Formula & Symmetry & Case & Theory & Volume per atom [Å3/atom] & experiment \\
\hline
VTiMn₂O₆ & P1 & - & r2SCAN+U & 11 & - \\
tungsten monoboride (WB) & Pnma & - & DFT-PBE & 11 & WB (I41/amd): volume 10.27 Å³/atom (diffraction) \\
Ta₄ScN₅ & R-3m & - & DFT (r2SCAN) & 11 & - \\
In₃Au₂PtSc₃ & P-62m & NSP calculation & DFT (r2SCAN) & 20 & - \\
zirconium diboride (ZrB₂) & Cmmm & NSP calculation & DFT-PBE & 10 & ZrB2 (P6/mmm): volume 10.18 Å³/atom (diffraction) \\
PdRhFe₂ & I4/mmm & - & DFT (r2SCAN) & 14 & - \\
Li3Mn4AgBi4 & P-4m2 & - & r2SCAN+rVV10 & 23 & - \\
Ni₂LiSbO₆ & R3 & - & DFT (r2SCAN) & 10 & - \\
BaHgO2 & R-3m & - & DFT (r2SCAN) & 24 & BaHgO2 (P6322): volume 20.59 Å³/atom (diffraction) \\
In₄As₂Se₃ & P3m1 & - & r2SCAN+rVV10 & 28 & - \\
SnRb₂Br₅Cl & I4mm & - & r2SCAN+rVV10 & 32 & - \\
Ba6NiZn3 & C2/m & - & DFT (r2SCAN) & 41 & - \\
TcMnF₆ & P4₂nm & - & DFT (r2SCAN) & 14 & - \\
ordered Rb₀.₅K₀.₅TcCl₃ & Fm-3m & - & DFT (r2SCAN) & 29 & - \\
FeSeO₄F & C2/c & - & DFT (r2SCAN) & 13 & - \\
MnThPN & P4/nmm & - & r2SCAN+rVV10 & 18 & - \\
LiBi₂O₆I & R3 & - & r2SCAN+rVV10 & 16 & - \\
VAgK₂S₄ & C2/c & NSP calculation & r2SCAN+rVV10 & 25 & VAgK2S4 (Fddd): volume 26.18 Å³/atom (diffraction) \\
CuMnThGe₂ & P4/nmm & - & DFT (r2SCAN) & 18 & - \\
PbFeO3 & R3 & - & DFT (r2SCAN) & 12 & - \\
Ti₃YGe & P4/nmm & - & optB86b-vdW & 19 & - \\
CrTl₃BrCl₄ & I4/mcm & - & r2SCAN+U+rVV10 & 28 & - \\
TmCuAs2 & P4/nmm & - & DFT (r2SCAN) & 18 & volume 18.15 Å³/atom (295 K, diffraction) \\
Mn₂CaF₆ & Immm & - & DFT (r2SCAN) & 12 & - \\
AuAgCs₂ & Amm2 & - & DFT-PBE & 44 & - \\
AuAgP₂O₆ & C2 & - & DFT-PBE & 22 & - \\
NiYLi₂Si₂ & Cmcm & - & DFT-PBE & 17 & - \\
Heusler VCo₂Si & - & NSP calculation & DFT (r2SCAN) & 11 & - \\
ordered Zr₀.₅Ti₀.₅O₂ & Cmcm & NSP calculation & r2SCAN+U & 14 & - \\
Ca(OH)Cl·H₂O & Cm & - & r2SCAN+D3 & 12 & - \\
Ba₂H₅P₃O₉ & P1 & NSP calculation & DFT (r2SCAN) & 14 & - \\
Nb₂NaO₄ & Pnnm & - & DFT (r2SCAN) & 13 & - \\